Within DFT (r2SCAN), Bi₃PS₃ (#11) is found to have a calculated largest energy gap near the Fermi level of 0.833 eV and a calculated energy of the lowest unoccupied state relative to the highest occupied state of 0.833 eV.
Within r2SCAN+SOC, Mo₂TiGe₆ (#21) is found to have a D(E) averaged from about 0.4 eV below to about 0.4 eV above E_F of 0.372 states/eV per atom.
The (110) surface of Ba5Bi2O2 (C2/m) (10.3 Å film) was studied in DFT (r2SCAN), where its electron affinity equals 2.57 eV.
Within optPBE-vdW, Si_Al (next to 1 C and 3 N) in Al₆C₃N₂ (#166) (1 in 24) (remark: doubtful) is found to have a net μ_spin per cell of 0.127 Bohr magnetons and a highest spin magnetic moment among all atomic sites of 0.003 Bohr magnetons.
a CuNb₂Si₂(100) slab (#71) (12.8 Å film) was studied in hybrid DFT (HSE06), where its electron work function equals 4.27 eV.
The (0001) surface of palladium (Pd) (#166) (6.8 Å film) was studied in DFT (PBEsol), where its D(E) averaged from about 0.2 eV below to about 0.2 eV above E_F equals 2.511 states/eV per atom.
The (10-11) surface of V3Ru2Ga2 (R-3m) (3.6 Å film) was studied in DFT (r2SCAN), where its D(E) averaged from about 0.2 eV below to about 0.2 eV above E_F equals 1.135 states/eV per atom.
Within HSE12, the (10-10) surface of CsKNa2Te2 (P-3m1) (18.5 Å film) (remark: doubtful: it includes the strain energy of another functional's geometry) is found to have a surface energy per unit area of 0.48 J m-2.
A sheet of Hf2TaSSe5 (Cm) (2 layers) was studied in r2SCAN+D3(BJ), where its mean distance to the closest neighbouring atom equals 2.584 angstrom, its distance between the outermost atomic planes equals 9.430 angstrom and its mean interlayer distance equals 6.193 angstrom.
Within HSE06+D3, SiBiTe₃ (#148) is found to have a lattice parameter a of 7.280 angstrom, a c-axis length of 22.02 angstrom, a mass per unit volume of 6.109 g/cm3, a mean distance to the closest neighbouring atom of 2.599 angstrom and a mean interlayer distance of 7.342 angstrom. Experimentally, it has a = 7.27, c = 21.343 Å (powder X-ray diffraction).
Within DFT (LDA), a Ga₂InAs₂Sb(100) slab (#119) (6.3 Å film) (remark: doubtful: it includes the strain energy of another functional's geometry) is found to have a surface energy per unit area of 0.73 J m-2.
Within hybrid DFT (HSE06), neutral Va_N (next to 1 Ga and 3 In) in AlGaIn₄N₆ (#143) (36-atom cell) is found to have a calculated largest energy gap near the Fermi level of 2.061 eV and a calculated energy of the lowest unoccupied state relative to the highest occupied state of 0.000 eV.
Within SevenNet-l3i5 (machine-learned potential), a W₃Ta₅(110) slab (#123) (11.4 Å film) is found to have a surface energy per unit area of 2.40 J m-2.
Within MACE-MPA-0 (machine-learned potential), Sn_P in AuCaP (#194) (1 in 8) is found to have a substitutional energy of 1.00 eV.
Within hybrid DFT (HSE06), neutral Scᵢ in ordered Sc₀.₅In₀.₅N (#26) (32-atom cell, from the pure elements) (remark: doubtful: it includes the strain energy of another functional's geometry) is found to have an E_form of 2.30 eV.
Within PET-OMAD-S (machine-learned potential), ordered Mg₀.₄Cd₀.₂Zn₀.₄Te (#119) is found to have a formation energy per atom of -0.56 eV atom⁻¹.
Within rev-vdW-DF2, an atomically thin sheet of kermesite (antimony oxysulfide) (1 layer) is found to have a directional harmonic mean hole mass ⟨1/m_h*⟩⁻¹ of 2.838 mₑ.
Within r2SCAN+rVV10, a Ni₂ZrSi₂(100) slab (#129) (7.6 Å film) is found to have an electron work function of 4.46 eV.
A (100) film of SrPt2ZnGe (about 9 Å thick (on the ordered crystal's own axes)) was studied in HSE12s (remark: doubtful), where its D(E) averaged from about 0.2 eV below to about 0.2 eV above E_F equals 0.343 states/eV per atom.
Within HISS+SOC, AgPdF₄ (#14) (remark: doubtful: a missing or small moment may come from starting with too little spin, or none) is found to have a D(E) averaged from about 0.4 eV below to about 0.4 eV above E_F of 0.125 states/eV per atom.
Ba₃SiGe₂O₉ (#166) was studied in GW (G0W0 from r2SCAN), where its calculated band gap E_g equals 4.08 eV.
Within DFT (r2SCAN), neutral Va_S in UAsS (#129) (24-atom cell, from the pure elements) is found to have an E_form of 4.62 eV.
Within AM05, a (10-11) film of Co2PdNi2 (about 9 Å thick (on the ordered crystal's own axes), with Cu for the outermost Pd) is found to have a calculated band gap E_g of 0.00 eV.
Within PET-OMat-S+D3(BJ) (machine-learned potential), a Ga₂SSe₂(010) slab (#8) (7.5 Å film) is found to have a surface energy per unit area of 0.51 J m-2.